First-principles data

RuO2 in I41/amd
functional: PBEsol
lattice constant a: 3.809 Å
lattice constant c: 9.791 Å
density: 6.223 g/cm³
mean distance to the nearest neighbour: 1.961 Å
shortest distance between two atoms: 1.961 Å
experiment: RuO2 (tetragonal, P42/mnm): density 6970 kg/m³ (298 K)

SiGe in C2/m, nitrogen substitutional on germanium (N_Ge), under -1% of biaxial strain in the (11-20) plane ({110} on the underlying cubic axes), 12.5% N
functional: PBEsol
lattice constant a: 6.721 Å
lattice constant b: 3.772 Å
lattice constant c: 6.713 Å
mean distance from the doped site to its 4 nearest neighbours: 2.188 Å
change in volume per atom: -4.266 %

WMo in Cmmm, Nb substituting for Mo, 12.5% Nb
functional: PBEsol
lattice constant a: 3.149 Å
lattice constant b: 4.450 Å
lattice constant c: 4.452 Å
mean distance from the doped site to its 8 nearest neighbours: 2.738 Å
change in volume per atom: 0.680 %

Pb2Sn2S3Se in P1
functional: PBEsol
lattice constant a: 4.144 Å
lattice constant b: 7.174 Å
lattice constant c: 7.184 Å

WMo3S6Se2 in P3m1
functional: PBE+D3(BJ)
lattice constant a: 3.180 Å
lattice constant c: 24.53 Å

Ga4Al4P3As5 in Pm, germanium substitutional on phosphorus (Ge_P) (next to 2 Al and 2 Ga), 1 in 6
functional: PBEsol
lattice constant a: 6.803 Å
lattice constant b: 3.955 Å
lattice constant c: 13.07 Å
mean distance from the doped site to its 4 nearest neighbours: 2.442 Å
change in volume per atom: 0.865 %

TiAl3-type NbGa3
functional: PBEsol
lattice constant a: 3.773 Å
lattice constant c: 8.677 Å
experiment: a = 3.803 Å

Cu2GeSe3 in Cc
functional: r²SCAN
lattice constant a: 6.784 Å
lattice constant b: 11.82 Å
lattice constant c: 6.828 Å
density: 5.608 g/cm³
mean distance to the nearest neighbour: 2.385 Å
β of the conventional cell: 109.2 °
experiment: a = 6.77, b = 11.862, c = 6.771 Å (single crystal, 293 K, single-crystal X-ray diffraction, on the paper's own axes); Cu2GeSe3 (Imm2): density 5.57 g/cm³

tetragonal LaVO4 in I41/amd
functional: PBE
lattice constant a: 7.520 Å
lattice constant c: 6.563 Å
experiment: a = 7.458, c = 6.542 Å (X-ray diffraction)

RuNiGe2 in Pmn21, iridium substitutional on ruthenium (Ir_Ru), 1 in 8
functional: r²SCAN
lattice constant a: 3.199 Å
lattice constant b: 5.566 Å
lattice constant c: 6.362 Å
mean distance from the doped site to its 6 nearest neighbours: 2.498 Å
change in volume per atom: 0.454 %

Hf2ZrTiO8 in Pmm2, N substituting for O (site 2 of 6), 1 in 16
functional: PBE
lattice constant a: 3.970 Å
lattice constant b: 6.418 Å
lattice constant c: 9.508 Å
mean distance from the doped site to its 2 nearest neighbours: 1.969 Å
change in volume per atom: 0.664 %

BaCaF4 in R-3m
functional: PBE
lattice constant a: 4.202 Å
lattice constant c: 20.27 Å
density: 4.073 g/cm³
mean distance to the nearest neighbour: 2.450 Å
shortest distance between two atoms: 2.340 Å

MgZn3O4 in Pm
functional: PBEsol
lattice constant a: 5.186 Å
lattice constant b: 3.252 Å
lattice constant c: 5.603 Å

MgZr2O5 in Cmcm
functional: PBEsol
lattice constant a: 3.964 Å
lattice constant b: 10.35 Å
lattice constant c: 10.43 Å
density: 4.449 g/cm³
mean distance to the nearest neighbour: 2.023 Å
shortest distance between two atoms: 1.976 Å

Sn3GeO8 in C2/m
functional: PBEsol
lattice constant a: 9.311 Å
lattice constant b: 6.269 Å
lattice constant c: 4.708 Å

Hf2ZrS3Se3 in P3m1, vanadium substitutional on zirconium, 1 in 4
functional: PBE+D3(BJ)
lattice constant a: 3.644 Å
lattice constant c: 17.68 Å
mean distance from the doped site to its 6 nearest neighbours: 2.495 Å
change in volume per atom: -1.872 %

CaGa2GeTe in P63mc
functional: PBE
lattice constant a: 4.239 Å
lattice constant c: 17.42 Å

Td-WTe2
functional: PBE+D3(BJ)
lattice constant a: 3.482 Å
lattice constant b: 6.260 Å
lattice constant c: 13.51 Å
density: 9.907 g/cm³
mean distance to the nearest neighbour: 2.740 Å
mean spacing of the layers: 6.752 Å
experiment: a = 3.496, b = 6.282, c = 14.073 Å (orthorhombic Td, earlier experimental lattice parameter, on the paper's own axes), density 9.43 g/cm³ (orthorhombic, 298 K)

Ta2Nb3VN6 in P3m1
functional: r²SCAN
lattice constant a: 2.921 Å
lattice constant c: 17.05 Å

MnCoAs in P4/nmm
functional: PBEsol
lattice constant a: 3.583 Å
lattice constant c: 5.899 Å
density: 8.279 g/cm³
mean distance to the nearest neighbour: 2.364 Å
shortest distance between two atoms: 2.340 Å

InBP2 in R3m
functional: PBE
lattice constant a: 3.682 Å
lattice constant c: 18.93 Å

InAl3P4 in I-42m
functional: PBEsol
lattice constant a: 5.568 Å
lattice constant c: 11.12 Å
density: 3.080 g/cm³
mean distance to the nearest neighbour: 2.387 Å
mean distance from P to its 4 nearest neighbours: 2.412 Å

Ag3PO4 in P-43n
functional: PBEsol
lattice constant a: 5.972 Å
density: 6.526 g/cm³
mean distance to the nearest neighbour: 1.854 Å
mean distance from P to its 4 nearest neighbours: 1.558 Å
experiment: a = 6 Å (cubic, H2_1 type), density 6.37 g/cm³ (cubic, 298 K)

MnP-type NiSi
functional: PBE
lattice constant a: 5.146 Å
lattice constant b: 3.387 Å
lattice constant c: 5.607 Å
density: 5.898 g/cm³
mean distance to the nearest neighbour: 2.287 Å
shortest distance between two atoms: 2.287 Å
experiment: a = 5.186, b = 3.331, c = 5.625 Å (powder X-ray diffraction, on the paper's own axes), density 5.86 g/cm³ (B31 (MnP type))